* hexagonal vanadium diboride: PBEsol volume 7.7 Å³/atom [measured: volume 7.82 Å³/atom (diffraction)]
* In3AgSb3 in I4mm, under an applied pressure of 6 GPa: r2SCAN volume 23.3 Å³/atom